Calculated properties

Within r²SCAN+rVV10, trigonal Ga3In5Te4Se4 (P3m1, no. 156) is found to have a calculated smallest direct gap of 0.359 eV.
SrGeP2O8 (C2/m) (+2.4% biaxial strain in the (001) plane) was studied in DFT-HSE06, where its calculated smallest direct gap equals 6.292 eV and its median energy of the optical transitions equals 14.24 eV.
rhombohedral TlKI2 (R-3m, no. 166) was studied in DFT-HSE06, where its calculated smallest direct gap equals 3.825 eV and its hole mass (harmonic mean over directions) equals 1.089 m_e.
Within DFT-HSE06, rhombohedral Cu3SrBa2As3 (R32, no. 155) (+0.5% uniaxial strain along [11-20]) (remark: doubtful) is found to have a calculated smallest direct gap of 0.621 eV.
In experiments on unstrained FeSi2 (Cmce), the hole mass is 0.9 m_e (multi-band fit to Udono's measured conductivity). In experiments on unstrained FeSi2 (beta, Cmce), the smallest direct gap is 0.85 eV (optical). orthorhombic iron disilicide (-2% biaxial strain in the (010) plane) was studied in DFT-HSE06, where its calculated smallest direct gap equals 1.819 eV, its hole mass (harmonic mean over directions) equals 0.283 m_e, its energy relative to the unstrained cell equals 13.38 meV/atom and its mean in-plane stress, positive in tension equals -9.231 GPa.
Within DFT (LDA), tetragonal germanium disulphide (GeS2) (I-42d, no. 122) (+2% biaxial strain in the (100) plane, other dimensions held) is found to have a calculated smallest direct gap of 2.566 eV.
Within vdW-DF2, rhombohedral B5P2Bi2Sb (R3m, no. 160) is found to have a calculated smallest direct gap of 0.465 eV.
Within HSE06@PBE, orthorhombic SnSi2O6 (C222, no. 21) (+1.2% biaxial strain in the (001) plane) is found to have a calculated smallest direct gap of 5.216 eV.
Within HISS, a two-dimensional structure of yttrium triiodide (YI3) (on the lattice of NpI3) is found to have a calculated smallest direct gap of 3.296 eV.
Experimentally, SrCl2 (Fm-3m) has a band gap of 7.5 eV. SrCl2 (P-3m1) was studied in GW (G0W0 from PBE), where its calculated smallest direct gap equals 7.788 eV.
tetragonal BiGaCo2Nb2 (I-42d, no. 122) was studied in SCAN, where its calculated smallest direct gap equals 1.136 eV.
rhombohedral GaHgSbSe (R3m, no. 160) was studied in r²SCAN50, where its calculated smallest direct gap equals 2.436 eV.
Within GW (G0W0 from PBE), KLaHfTiO6 (F-43m) is found to have a calculated smallest direct gap of 3.929 eV.
monoclinic oxygen (O) (C2/m, no. 12) was studied in TASK, where its calculated smallest direct gap equals 1.558 eV.
triclinic NbTaY2O8 (P-1, no. 2) was studied in B3PW91, where its calculated smallest direct gap equals 5.703 eV.
Experiment gives unstrained TiO2 (anatase, I41/amd) a smallest direct gap of 3.5 eV. Within DD-r²SCANH, ramsdellite TiO2 (Pnma) (+3% uniaxial strain along [010]) is found to have a calculated smallest direct gap of 4.502 eV.
Experiment gives SnSe2 (P-3m1) a smallest direct gap of 1.62 eV (optical measurement). monoclinic stannic selenide (SnSe2) (C2/c, no. 15) was studied in LMBJ, where its calculated smallest direct gap equals 0.642 eV.
In2Si2O7 (Fd-3m) was studied in WC, where its calculated smallest direct gap equals 2.487 eV.
rhombohedral cesium metaniobate (CsNbO3) (R3m, no. 160) was studied in DFT-HSE06, where its calculated smallest direct gap equals 5.255 eV.
triclinic AlGa6BN4As4 (P1, no. 1) (-1.5% biaxial strain in the (001) plane) was studied in DFT-HSE06, where its calculated smallest direct gap equals 0.313 eV.
Within B3PW91, triclinic NbTaLa2O8 (P-1, no. 2) is found to have a calculated smallest direct gap of 5.535 eV.
rhombohedral Cu3K2RbAs2 (R-3m, no. 166) was studied in DFT-PBEsol, where its calculated smallest direct gap equals 1.110 eV.
triclinic C20H24N4O10 (P-1, no. 2) (at 1.5 GPa) was studied in r²SCAN+D3(BJ) (remark: doubtful: the cell isn't fully relaxed), where its calculated smallest direct gap equals 1.925 eV.
Within M08-HX, monoclinic B6P5As (Cm, no. 8) (+2.25% shear strain between [001] and [010]) is found to have a calculated smallest direct gap of 4.293 eV.
Measurements on unstrained BeTe (zinc blende, F-43m) find a smallest direct gap of 4.1 eV (300 K, optical reflection). BeTe (F-43m) (+2.4% uniaxial strain along [110]) was studied in DFT-r2SCAN, where its calculated smallest direct gap equals 3.860 eV.
monoclinic KC2N2I (C2/m, no. 12) was studied in mBEEF, where its calculated smallest direct gap equals 5.339 eV.
monoclinic C6H6S6 (P2_1/c, no. 14) was studied in rVV10, where its calculated smallest direct gap equals 2.114 eV.
Within DFT-HSE06, tetragonal Al2CuAgTe4 (I-4, no. 82) is found to have a calculated smallest direct gap of 2.075 eV.
Within DD-PBE0, trigonal PtSn2ZrS8 (P3m1, no. 156) is found to have a calculated smallest direct gap of 1.820 eV.
monoclinic GaAlTeSSe (Pc, no. 7) (+3.38% shear strain between [100] and [010]) was studied in DFT-r2SCAN, where its calculated smallest direct gap equals 2.248 eV.
orthorhombic InSbS3 (Cmc2_1, no. 36) (on the lattice of InSbSe3) was studied in HSE06+D3, where its calculated smallest direct gap equals 1.778 eV.
CsRbZnFeH6 (P3m1) was studied in LMBJ, where its calculated smallest direct gap equals 3.370 eV.